Si (No. 206), at 4.5 GPa
functional: WC
volume per atom: 17.2 Å³ per atom
observed: Si (Ia-3) at ambient pressure: volume = 18.26 Å³/atom (diffraction)

CdAl2Se2Te2 (No. 5), ε_biax = +3% in the (001) plane
functional: GGA-PBEsol
computed E_gap: 1.39 eV

SnGe4Si7 (No. 8), ε_[010] = +1.5%, uniaxial
functional: DFT-LDA
hole effective mass (harmonic mean over directions): 0.151 mₑ

ZnS (No. 186), ε_biax = +4.5% in the (0001) plane
functional: GGA-PBEsol
a: 3.957 Å
c lattice constant: 42.12 Å
calculated density: 3.967 g/cm³
average nearest-neighbour interatomic distance: 2.328 Å
shortest Zn–neighbor distance in the first coordination shell: 2.327 Å
maximum distance from Zn to its first-shell neighbors: 2.386 Å
observed: unstrained ZnS (α (hexagonal), P63mc): density = 4.09 g/cm³ (theoretical density)

FeNiB (No. 46), ε_biax = +1.2% in the (001) plane
functional: GGA-PBE
net spin moment: 0.83 μ_B/atom

SnSi2O6 (No. 5), +1.8% shear deformation between [001] and [010]
functional: PET-OMAD-S (machine-learned potential)
total energy per atom referenced to zero strain: 0.363 meV/atom
shear stress component: 0.430 GPa

HfTiTe6, freestanding sheet
functional: MACE-MPA-0 (machine-learned potential)
formation energy: -0.58 eV/atom

HfZrC2 (No. 8)
functional: r²SCAN
a: 10.45 Å
b: 4.673 Å
c lattice constant: 6.609 Å
calculated density: 9.556 g/cm³
average nearest-neighbour interatomic distance: 2.325 Å
β (conventional cell): 108.4 degrees